First-principles data

Task: estimate the GFN1-xTB (tight binding) result for WMoS2Se2 (R3m) (at 3 GPa).
Answer: calculated band gap 1.0 eV
When WMoS2Se2 (alloy, P63/mmc) is measured, the optical gap is 1.74 eV (nanostructure, UV-Vis absorbance).

Task: estimate the HSE06@PBE result for GaAlBP3 (P3m1, No. 156).
Answer: calculated band gap 1.4 eV